Simulation summary

According to r²SCAN, TlAlCl₄ (thallium(I) tetrachloroaluminate) (I4/mcm) has a formation energy of -1.49 eV atom⁻¹.
At the PET-OMat-S (machine-learned potential) level, W₃Ta₂ (C2/m) shows a Voigt–Reuss–Hill shear modulus of 85.35 GPa, a Young's modulus (Voigt–Reuss–Hill average) of 229.7 GPa, a Poisson's ratio (Voigt–Reuss–Hill average) of 0.346, a polycrystalline longitudinal elastic wave velocity vl of 4.487 km s⁻¹, a transverse acoustic velocity vT in polycrystalline form of 2.179 km s⁻¹ and a θD^el of 284.2 K. In experiments on Ta0.40W0.60 (alloy, A2 (bcc), Im-3m), the Debye temperature is 317 K (calorimetric, low-temperature limit). In experiments on Ta0.4W0.6 (alloy, Im-3m), the Young's modulus is 290 GPa (polycrystal, powder metallurgy, read from smoothed curve).
According to HSE06@PBE, Au₂Cs₂I₃Cl₃ (Fmm2) ([001] axis strained uniaxially by +2.4%) has a calculated minimum direct energy gap of 0.991 eV.
According to r²SCAN, MnKCs₂F₆ (I4/mmm) has a largest local spin magnetic moment μ_spin of 3.740 μ_B.
According to PBE, GeTe (P63/mmc) has a V/N of 27.8 A^3/atom. When GeTe (Fm-3m) is measured, the volume is 27.16 Å³/atom (diffraction).
At the MS2 level, zinc-blende hafnium(IV) carbide (F4̄3m) (at p = 12 GPa) shows a V/N of 14.8 A^3/atom.
According to PET-OMat-S (machine-learned potential), FeBiI (Pmn21) (-1.5% uniaxial strain along [001]) has a V/N of 24.5 A^3/atom.
At the PBE level, W2TeO9 (Cmmm) (remark: doubtful) shows an orientationally averaged effective hole mass (harmonic average) of 1.750 m_0.